rev-vdW-DF2 predicts that W4PI (P4mm) (remark: doubtful) has a mean density of states in a window of roughly ±0.2 eV centred on EF of 0.604 states/eV per atom.
As measured, In0.5Ga0.5N (alloy, wurtzite, P63mc) has a band gap of 1.75 eV (film, 295 K, optical absorption). GGA-PBEsol gives ordered In0.5Ga0.5N (Cm) ((010) in-plane biaxial strain of +2.4%, no out-of-plane cell relaxation) a calculated minimum direct band gap of 0.148 eV.
GGA-PBEsol predicts that a freestanding sheet of Re3Te2Se2Br (under an in-plane biaxial strain of +1%) has a strain energy Es of 1.638 meV/atom and an average in-plane stress σ2D (+ tensile, − compressive) of 0.877 N/m.
GGA-PBE predicts that TiTaCo6 (P4/mmm) (+1.5% equibiaxial strain in (100)) has a cell volume per atom of 12.1 Å3/atom.
GGA-PBEsol predicts that TiIrAl (P3m1) has a mean density of states in a window of roughly ±0.2 eV centred on EF of 1.009 states/eV per atom and a Fermi velocity averaged over the Fermi surface of 2.659 10⁵ m/s.
GGA-PBE gives Zn2GaAl3O8 (Cm) (-3% uniaxial strain along [001]) (remark: doubtful) a mh* (harmonic average over directions) of 1.507 m_0.
GGA-PBEsol predicts that Nb3W3Co6Cu (Cm) has a cell volume per atom of 12.9 Å3/atom.
In experiments on BaCl2 (Fm-3m), the volume is 32.95 Å³/atom (diffraction). PET-MAD-S 1.6+D3(BJ) (machine-learned potential) predicts that BaCl2 (P-3m1) has a cell volume per atom of 35.0 Å3/atom.
PBE+U predicts that Eu3In4Si6 (P-3m1) has a unit cell dimension a of 4.387 Å and a cell parameter along the c axis of 19.46 Å.
DFT-LDA predicts that ZrSiTe (P4/nmm) has a formation energy per atom of -0.89 eV/atom.
PET-OMat-S (machine-learned potential) predicts that La2CuVO6 (P4/mmm) has a second-order elastic constant C44 of 4.49 GPa and an isotropic Poisson ratio (VRH) of 0.419.
MACE-MPA-0 (machine-learned potential) predicts that Mo2Cu (P-3m1) has a cell volume per atom of 14.9 Å3/atom.